With PBE, we obtain for rhombohedral yttrium oxide hydroxide (YO(OH)) (R3) a formation enthalpy of -2.60 eV per atom. With rev-vdW-DF2, we obtain for hexagonal sodium tin arsenide NaSnAs (P63mc) a cell volume per atom of 27.5 Å³ per atom. With r2SCAN+rVV10, we obtain for monoclinic ClIrTe2 (P21/c) a cell volume per atom of 25.1 Å³ per atom. With the learned potential PET-MAD, at its own relaxed structure and not DFT's, we obtain for trigonal lithium beryllium scandium fluoride Li3Be2Sc2F13 (P3) a volume V after geometry optimisation with a machine-learned force field of 12.68 Å³ per atom, a MLIP formation energy (MLIP-relaxed structures) of -3.673 eV per atom and a MLIP energy above competing phases (MLIP-relaxed structures) of 60 meV/atom. Calculations on K12Fe24O41 (P-3m1) with r2SCAN+U yield a cell volume per atom of 12.6 Å³ per atom. With r²SCAN, we obtain for orthorhombic sodium zinc hydride Na2ZnH4 (Fddd) a mass per unit volume of 2.16 g/cm³, a decomposition energy (negative if stable) of -26 meV/atom and a cohesive energy of 2.08 eV per atom. Experiment gives AsPdS (P213) a volume of 17.56 Å³/atom (diffraction). With r²SCAN, we obtain for cubic AsPdS (P213) a cell volume per atom of 17.9 Å³ per atom. Calculations on rhombohedral actinium nickel manganese oxide Ac2NiMnO6 (R-3) with PBE+U yield a cell volume per atom of 12.6 Å³ per atom. Calculations on orthorhombic thallium silver telluride TlAgTe (Pnma) with HSE06 yield a computed energy gap of 1.08 eV. With PBEsol, we obtain for Pa2GeAsTe2 (P42/mmc) a mass per unit volume of 9.94 g/cm³ and a N(E_F) of 0.97 per eV per atom. Calculations on α-cristobalite aluminum orthophosphate with r2SCAN0 yield a magnetic moment of 0.00 Bohr magnetons per atom. Calculations on Na2W4O13 (I4/mmm) with r2SCAN+U yield a mass per unit volume of 6.93 g/cm³ and a decomposition energy (negative if stable) of 56 meV/atom. With r²SCAN, we obtain for rhombohedral thallium nickel aluminum oxide TlNi3AlO8 (R-3m) a cell volume per atom of 14.0 Å³ per atom. Calculations on Mg3MnN (Pm-3m) with r²SCAN yield a site magnetic moment (max.) of 4.29 μB, a μ_0M of 0.60 T, a modulus of the electron spin polarization P(E_F) of 30 % and an E(lowest non-FM order) − E(FM) of 112 meV per magnetic atom. Measurements on TlI (Cmcm) find a band gap of 2.87 eV (single crystal, 2 K, polarised reflectance). With an optimally tuned hybrid with spin-orbit coupling, we obtain for rock-salt thallous iodide a computed energy gap of 2.74 eV. Calculations on orthorhombic caesium metavanadate (CsVO3) (Pbcm) with HSE06 yield a computed lowest direct bandgap of 4.74 eV. With r2SCAN+rVV10, we obtain for trigonal BrGaS (P3m1) a mass per unit volume of 4.05 g/cm³, a decomposition energy (negative if stable) of 18 meV/atom and a cohesive energy of 3.39 eV per atom. Calculations on monoclinic silver fluoride AgF5 (P21/c) with PBE yield a mass per unit volume of 3.29 g/cm³, a decomposition energy (negative if stable) of 62 meV/atom and a cohesive energy of 2.01 eV per atom. Measurements on WO2I2 (monoclinic) find a density of 6.39 g/cm³ (298 K). With PBE, we obtain for tetragonal tungsten diiodide dioxide (WO2I2) (I4/mmm) a mass per unit volume of 5.78 g/cm³, a decomposition energy (negative if stable) of -40 meV/atom, a cohesive energy of 4.71 eV per atom and a N(E_F) of 0.21 per eV per atom. Calculations on hexagonal Zr-Rh-Ir-Sn compound Zr3Rh2IrSn3 (P-62m) with r²SCAN yield a mass per unit volume of 9.89 g/cm³, a decomposition energy (negative if stable) of 32 meV/atom, a cohesive energy of 5.80 eV per atom and a N(E_F) of 0.17 per eV per atom. When FeF2 (amorphous) is measured, the saturation moment per atom is 1.3 μB (film, approximate; saturated at high field, below 21 K, magnetization). When FeF2 (rutile, P42/mnm) is measured, the ordered moment is 3.93 μB (single crystal, for Fe, high-energy nonresonant magnetic x-ray diffraction). With r2SCAN+U, we obtain for tetragonal ferrous fluoride (FeF2) (I-42d) a site magnetic moment (max.) of 3.36 μB, a μ_0M of 0.00 T and an E(lowest non-FM order) − E(FM) of -18.8 meV per magnetic atom. In the lab, SrMg2Sb2 (P-3m1) shows a volume of 29.96 Å³/atom (diffraction). Calculations on trigonal strontium magnesium antimonide SrMg2Sb2 (P-3m1) with r2SCAN+rVV10 yield a cell volume per atom of 30.0 Å³ per atom. With r2SCAN+rVV10, we obtain for trigonal cadmium technetium bromide CdTcBr6 (P312) a cell volume per atom of 29.8 Å³ per atom. With the free ion's multiplets, we obtain for Ce3Mn2N6 (I4/mmm) a 300 K effective moment of the f-block ion in the free-ion limit of 2.6 μB. Calculations on tetragonal RbCrF3 perovskite (I4/mcm) (compare: mixture) with PBE against the same mixture yield a PBE energy relative to the mixture of competing phases of 111 meV/atom. Calculations on monoclinic sodium dysprosium oxide NaDyO2 (C2/c) with HSE06 (remark: 4f levels left out) yield a computed energy gap of 5.92 eV. When FeTe (P4/nmm) is measured, the density is 6.8 g/cm³ and the cohesive energy is 650 kJ/mol, or 3.37 eV per atom (heats of formation). Calculations on tetragonal iron monotelluride (FeTe) (P42/mmc) with r²SCAN yield a mass per unit volume of 5.23 g/cm³, a cohesive energy of 3.12 eV per atom and a N(E_F) of 0.301 per eV per atom. With r²SCAN, we obtain for LiRuB (P4/nmm) (no spin) a formation enthalpy of -0.26 eV per atom. With G0W0@r2SCAN, we obtain for inverse spinel magnesium orthostannate (Imma) a computed smallest vertical QP gap minus fundamental QP gap (G₀W₀ without e–h interaction) of 0.00 eV. As measured, Bi2O3 (β, tetragonal, P-421c) has a band gap of 2.58 eV. Calculations on HPC-bismuth trioxide with HSE06 yield a computed lowest direct bandgap of 2.64 eV. In experiments on AlOCl (orthorhombic), the formation enthalpy is -793.3 kJ/mol, or -2.741 eV/atom (298 K). With r²SCAN, we obtain for tetragonal aluminum oxide chloride (AlOCl) (I4/m) a formation enthalpy of -2.55 eV per atom. Experimentally, BaCN2 (orthorhombic, Pn21a or Pnma) has a density of 3.11 g/cm³ (single crystal, X-ray density, X-ray diffraction). With r2SCAN+rVV10, we obtain for BaCN2 (I4/mcm) a mass per unit volume of 4.59 g/cm³, a decomposition energy (negative if stable) of -432 meV/atom and a cohesive energy of 5.87 eV per atom.